Within SevenNet-0 (machine-learned potential), SrFeGe [P4/nmm] (remark: not the ground state) is found to have a minimum optical phonon frequency ω_min at the Γ point (imaginary modes negative) of 62.16 cm-1.

Within PBEsol, Sr₂IrRuFe₂Pb₄ [C222] is found to have a minimum optical phonon frequency ω_min at the Γ point (imaginary modes negative) of -52.91 cm-1.

hexagonal FeGe [P6/mmm] (+3% biaxial strain in the (10-10) plane) was studied in MACE-MPA-0 (machine-learned potential), where its minimum optical phonon frequency ω_min at the Γ point (imaginary modes negative) equals 93.28 cm-1.

wolframite-type InVO₄ [P2/c] (+1.5% biaxial strain in the (100) plane) was studied in PBEsol, where its minimum optical phonon frequency ω_min at the Γ point (imaginary modes negative) equals 82.94 cm-1, its average electronic part of the relative permittivity equals 6.987 and its long-wavelength index of refraction (isotropic average) equals 2.643.

Within HSE06, Pt3Ge [Pm-3m] (on the lattice of Ni3Ge) is found to have a minimum optical phonon frequency ω_min at the Γ point (imaginary modes negative) of 183.8 cm-1.

Within PBEsol, Cs2TlCl3 [Immm] (-0.75% biaxial strain in the (001) plane) is found to have a minimum optical phonon frequency ω_min at the Γ point (imaginary modes negative) of -45.50 cm-1.

Within GFN1-xTB (tight binding), In4GaP4As [I-4m2] (at 0.5 GPa) is found to have a minimum optical phonon frequency ω_min at the Γ point (imaginary modes negative) of 27.51 cm-1.

Within PET-OMAD-S (machine-learned potential), Pt₂SeS [Fmmm] is found to have a minimum optical phonon frequency ω_min at the Γ point (imaginary modes negative) of 56.13 cm-1.

TaGe₂ [P6₄22] (on the lattice of TaSi2) was studied in HSE06, where its minimum optical phonon frequency ω_min at the Γ point (imaginary modes negative) equals 87.56 cm-1.

Ni₂PtAg₃Bi₆ [R3̄] (+1% biaxial strain in the (0001) plane) was studied in PET-OMAD-S (machine-learned potential), where its minimum optical phonon frequency ω_min at the Γ point (imaginary modes negative) equals 50.73 cm-1.

Within PBEsol+D3(BJ), Ga₄TeS₃ [P3m1] is found to have a minimum optical phonon frequency ω_min at the Γ point (imaginary modes negative) of 26.52 cm-1.

Within PBEsol, Mg₃ZnS₄ [R3̄m] is found to have a minimum optical phonon frequency ω_min at the Γ point (imaginary modes negative) of 85.49 cm-1.

Within optB88-vdW, Ag2Te2Se [C2/m] is found to have a minimum optical phonon frequency ω_min at the Γ point (imaginary modes negative) of 42.82 cm-1.

Within PBEsol, In₃GaP₃As [Cm] (-1.2% biaxial strain in the (001) plane) is found to have a minimum optical phonon frequency ω_min at the Γ point (imaginary modes negative) of 44.54 cm-1.

Within PBEsol, YPd₃P [I4mm] is found to have a minimum optical phonon frequency ω_min at the Γ point (imaginary modes negative) of 109.9 cm-1, a phonon-induced electrical resistivity parallel to the basal plane at 300 K of 31.78 micro-ohm cm, a c-axis resistivity due to electron-phonon scattering at 300 K of 29.77 micro-ohm cm, an electron-phonon coupling parameter of 0.421 and an electronic mean free path ℓ at 300 K of 5.202 nm.

AgInAt₄ [I4̄] (+0.8% biaxial strain in the (001) plane) was studied in PBEsol, where its minimum optical phonon frequency ω_min at the Γ point (imaginary modes negative) equals 19.68 cm-1.

Ba₃OS₂ [P3̄m1] (+0.8% uniaxial strain along [1-100]) was studied in PBEsol, where its minimum optical phonon frequency ω_min at the Γ point (imaginary modes negative) equals 51.63 cm-1.

Within r²SCAN, HfZrGe₂As₂ [P4mm] is found to have a minimum optical phonon frequency ω_min at the Γ point (imaginary modes negative) of 83.00 cm-1.

Within MACE-MPA-0+D3(BJ) (machine-learned potential), KNaAu2S2 [Amm2] is found to have a minimum optical phonon frequency ω_min at the Γ point (imaginary modes negative) of 27.62 cm-1.

Within MACE-MPA-0 (machine-learned potential), SrPdSb [P6̄m2] is found to have a minimum optical phonon frequency ω_min at the Γ point (imaginary modes negative) of 71.64 cm-1.

Pb₅SnS₄Se₂ [P3̄m1] (-1.2% biaxial strain in the (11-20) plane) was studied in SevenNet-l3i5 (machine-learned potential), where its minimum optical phonon frequency ω_min at the Γ point (imaginary modes negative) equals -42.97 cm-1.

Within PBEsol, Nb₂WAl₃ [R3̄m] is found to have a minimum optical phonon frequency ω_min at the Γ point (imaginary modes negative) of 79.38 cm-1, a phonon-induced electrical resistivity parallel to the basal plane at 300 K of 72.17 micro-ohm cm, a c-axis resistivity due to electron-phonon scattering at 300 K of 43.49 micro-ohm cm, an electron-phonon coupling parameter of 0.768 and an electronic mean free path ℓ at 300 K of 2.652 nm.

Y₂ZnGa [P4/mmm] was studied in PBEsol, where its minimum optical phonon frequency ω_min at the Γ point (imaginary modes negative) equals 109.7 cm-1, its phonon-induced electrical resistivity parallel to the basal plane at 300 K equals 34.93 micro-ohm cm, its c-axis resistivity due to electron-phonon scattering at 300 K equals 41.78 micro-ohm cm, its electron-phonon coupling parameter equals 0.324 and its electronic mean free path ℓ at 300 K equals 6.273 nm.

Within HSE06, Sc₂Se₃ [Pnma] (+3% biaxial strain in the (001) plane) is found to have a minimum optical phonon frequency ω_min at the Γ point (imaginary modes negative) of 51.48 cm-1.

Within MACE-MPA-0 (machine-learned potential), InTaO₄ [Cmmm] (on the lattice of GaTaO4) is found to have a minimum optical phonon frequency ω_min at the Γ point (imaginary modes negative) of -123.8 cm-1.

Within PBEsol, Y₂PdSi [Amm2] is found to have a minimum optical phonon frequency ω_min at the Γ point (imaginary modes negative) of 111.6 cm-1, an electron-phonon coupling parameter of 0.277 and an electronic mean free path ℓ at 300 K of 5.274 nm.

Ta₆Cr₂FeCo₃ [Immm] was studied in SevenNet-l3i5 (machine-learned potential), where its minimum optical phonon frequency ω_min at the Γ point (imaginary modes negative) equals -69.40 cm-1.

Within PBEsol, Ca2Sc6O [Fm-3m] is found to have a minimum optical phonon frequency ω_min at the Γ point (imaginary modes negative) of 93.65 cm-1.

Within LDA, Ca2HgPb [Fm-3m] is found to have a minimum optical phonon frequency ω_min at the Γ point (imaginary modes negative) of 60.35 cm-1.

Within PET-MAD-S 1.6 (machine-learned potential), NbWTi₂Si₄ [Pmm2] is found to have a minimum optical phonon frequency ω_min at the Γ point (imaginary modes negative) of -63.02 cm-1.

Within vdW-DF-cx, RbScO2 [P4/nmm] is found to have a minimum optical phonon frequency ω_min at the Γ point (imaginary modes negative) of 79.96 cm-1.

Within r²SCAN, thortveitite (Sc₂Si₂O₇) [C2/m] (at 12 GPa) is found to have a minimum optical phonon frequency ω_min at the Γ point (imaginary modes negative) of 135.2 cm-1, an average κ_L at 300 K of 7.219 W/mK and an average κ_L at 300 K (isotopically pure) of 7.228 W/mK. Experiment gives Sc2Si2O7 (C2/m) at ambient pressure a thermal conductivity of 9.3 W/(m K) (polycrystal, 295 K, steady-state thermoreflectance).